Sr₃Ag₄Sn₇ [C2/m, monoclinic] by DFT (r2SCAN) -> average QTAIM charge of Sr 1.39 e, average QTAIM charge of Ag -0.52 e, average QTAIM charge of Sn -0.30 e
MoCrRh₄ [Amm2, orthorhombic] by DFT (r2SCAN) -> average QTAIM charge of Mo 0.86 e, average QTAIM charge of Cr 0.90 e, average QTAIM charge of Rh -0.44 e
Gd₄GaSbS₉ [Aea2, orthorhombic] by DFT (r2SCAN) -> V/N 22.5 Å³/atom [experiment: volume = 22.16 Å³/atom (293 K, diffraction)]
Sc₄CuAg₂Al [R3̄m, rhombohedral] by DFT (r2SCAN) -> calculated E_gap 0.00 eV
MgAg₂ZnAl [P3m1, trigonal] by DFT (r2SCAN) -> G-modulus 33.3 GPa, Young's modulus (Y) 87.8 GPa, Poisson's coefficient ν 0.32, crystal density 6.06 g/cm3, bulk modulus of elasticity 78.7 GPa, elastic anisotropy index Aᵁ 1.1
AgZnIn₂ [R3̄m, rhombohedral] by DFT (r2SCAN) -> V/N 20.6 Å³/atom
CaPt5Ge2 [Immm] by DFT (r2SCAN) -> absorption cross section per particle volume (C_abs/V) for a small sphere immersed in water, 400 to 700 nm 17 μm²/μm³, absorption cross section per particle volume (C_abs/V) for a small sphere immersed in water, 700 to 1350 nm 5.0 μm²/μm³
HfAuAl [P6̄2m, hexagonal] by DFT (r2SCAN) -> average QTAIM charge of Hf 1.72 e, average QTAIM charge of Au -3.25 e, average QTAIM charge of Al 1.53 e
Ca₂LaPt [Pnma, orthorhombic] by DFT (r2SCAN) -> average QTAIM charge of Ca 1.19 e, average QTAIM charge of La 0.27 e, average QTAIM charge of Pt -2.65 e
Sc6SbAs3S2 [C2/m] by DFT (r2SCAN) -> unscreened plasma energy of the conduction electrons 3.96 eV, smallest eigenvalue of the unscreened plasma frequency tensor 3.85 eV, lowest-energy plasmon 17.74 eV, fraction of incident sunlight absorbed by an opaque specimen 60 %, visible transmittance T_vis at a film thickness of 10 nm 43 %, bandwidth of hyperbolic dispersion 0.00 eV
NiTi2S4 [C2/m] by hybrid DFT (HSE06) -> calculated E_gap 0.38 eV
Y₅ZnGa₂ [I4/mcm, tetragonal] by DFT (r2SCAN) -> g(EF) 0.73 per eV per atom
CsAgPtBr₆ [P312, trigonal] by r2SCAN+rVV10 -> energy separation ΔE to the next valence band 0.00 eV
Cs₂CoPd₃F₁₂ [P1̄, triclinic] by r2SCAN+U -> [011̄] hole mass 0.96 m_0, valence-band hole effective mass at an angle of 9° to the reciprocal axis a* 31 m_0, hole effective mass along a direction 9° from [011] 36 m_0
Hg₃Te₂IBr [C2/m, monoclinic] by r2SCAN+rVV10 -> energy separation ΔE to the next valence band 0.06 eV
LaAg2In2 [I4/mmm] by DFT (r2SCAN) -> 450 nm reflectance 39 %, 550 nm reflectance 52 %, 633 nm reflectance 59 %, 650 nm reflectance 59 %